CsGaS2-mC16 (C2/c), (0 0 1) slab, film thickness 11.0 Å / DFT-PBE / ionization potential 5.24 eV
SnSeS (P1) / PBE+D3(BJ) / volume 24.1 Å³ per atom
magnesium cadmium telluride MgCd2Te3 (P3m1), (11-20) slab, film thickness 7.0 Å / DFT-PBE / ionization potential 5.42 eV
BAs (P3m1), atomically thin sheet, 4-layer / rev-vdW-DF2 / mean electron mass 0.29 electron masses
lanthanum cobalt germanide LaCo2Ge2 (I4/mmm), (1 0 1) slab, film thickness 11.4 Å / DFT-PBE / density of states within about 0.2 eV of the Fermi level 0.909 states/eV per atom
yttrium scandium indium nitride YSc2InN4 (I-4m2), (1 0 0) slab, film thickness 6.9 Å / DFT (LDA) / electron affinity 2.96 eV
ordered Cs0.5Na0.5Au (P4/mmm) / SevenNet-l3i5 (machine-learned potential) / volume 31.3 Å³ per atom
ordered Sn0.25Ge0.125Si0.625 (Amm2), neutral Sn-on-Ge antisite (SnGe), 32-atom cell, chemical potentials of the pure elements / DFT-PBEsol / defect formation energy 0.48 eV
KY2AgO4 (C2/m) / HSE06@PBE / calculated band gap 3.63 eV
indium nitride InN, (11-20) slab, film thickness 9.0 Å / revTPSS / ionization potential 5.27 eV
Co-Al compound CoAl (R-3m) / DFT (LDA) / net moment 0.36 μB per atom
ordered NiGe0.5Si0.5 (P21) / PET-OMat-S (machine-learned potential) (remark: without LO-TO splitting) / top optical phonon 356 cm⁻¹
tantalum niobium oxide TaNbO5 (Pmc21) / DFT-PBE (remark: doubtful) / hole mass (harmonic mean over directions) 5.174 m_e
Cs2PbSnBr2Cl4 (I4/mmm) / MS2 (remark: doubtful: it includes the strain energy of another functional's geometry) / energy of mixing from Cs2PbSnBr6 and Cs2PbSnCl6 in the Fm-3m structure 2.282 meV/atom
Ag5Cl3IBr (Imm2) / PET-OMAD-S (machine-learned potential) (remark: doubtful: the cell and its end members may not have kept one structure) / energy of mixing from Ag5Cl3I2 and Ag5Cl3Br2 in the Immm structure 0.458 meV/atom
MgZnAsCl (P3m1), atomically thin sheet, 1L / DFT (LDA) / calculated band gap 0.00 eV
ordered Nb3Al0.5In0.5 (Pm-3) / WC (remark: doubtful: it includes the strain energy of another functional's geometry) / energy of mixing from Nb3Al and Nb3In in the Pm-3n structure -0.179 meV/atom
Ga4Al2N3P3 (P3m1), substitutional Ge impurity at the P site (GeP) (site 1 of 3), 1 out of 9 / DFT-r2SCAN / calculated gap between filled and empty levels 0.000 eV
cubic Sr2NiWO6 / DFT-PBEsol / volume 12.1 Å³ per atom [experiment: Sr2NiWO6 (I4/m): volume = 12.22 Å³/atom (diffraction)]
thortveitite (Sc2Si2O7) (C2/m), (110) surface, 10.2 Å film / DFT-PBEsol / ionization potential 7.26 eV
zinc-blende SiGe (F-43m), (110) surface, 7.9 Å film, hydrogen-capped / DFT-r2SCAN / electron affinity 3.24 eV
ordered Hf0.25Ti0.5Zr0.25Se1.75Te0.25, atomically thin sheet / DFT-PBE / energy of mixing from Hf3ZrSe7Te and Ti3ZrSe7Te as such sheets 8.324 meV/atom
ordered Zr0.5Ti0.5Se0.5S2.5 (Pm) / PBE+D3(BJ) / lattice constant a 4.982 Å / lattice constant b 3.518 Å / lattice constant c 8.968 Å / density 4.019 g/cm³ / mean distance to the nearest neighbour 2.341 Å / β of the conventional cell 96.06 °
half-Heusler YNiBi (F-43m) / DFT-HSE06 / calculated band gap 0.32 eV
ordered Ga0.5Al0.5N (P3m1) / PBE0 / calculated widest gap near the Fermi level 4.831 eV / calculated gap between filled and empty levels 4.831 eV
Co-Ni-Pd compound Co3NiPd4 (R-3m) / DFT-PBEsol / density of states within about 0.4 eV of the Fermi level 1.236 states/eV per atom / spin polarisation near the Fermi level -69.41 % / largest spin moment on one atom 1.916 μB / energy of mixing from CoPd and NiPd in the R-3m structure -0.284 meV/atom
TiSiO4 (Cmmm), substitutional Cl impurity at the O site (ClO) (next to 1 Si and 2 Ti), 1 out of 16 / DFT-r2SCAN (remark: doubtful: it includes the strain energy of another functional's geometry) / substitution energy 4.62 eV
LiAlO2 (P41212), (001) surface, 6.3 Å film / DFT-PBEsol / mean distance to the nearest neighbour 1.740 Å / distance between the film's outermost nuclei 4.913 Å / shortest distance between two atoms 1.672 Å
ScVSi2 (Pmc21) / PET-OMat-S (machine-learned potential) / energy of formation -0.53 eV per atom
ordered WS1.2Se0.8 (Cm), atomically thin sheet, 1L / PBE+D3(BJ) / energy of formation -0.68 eV per atom
zincblende CdO, (1 1 0) slab, film thickness 3.6 Å / PBE+D3 / electron affinity 4.48 eV
SnGe7 (P3m1), neutral Ge vacancy (site 5 of 7), 32-atom cell, Sn-rich / DFT-PBEsol (remark: doubtful) / defect formation energy 2.15 eV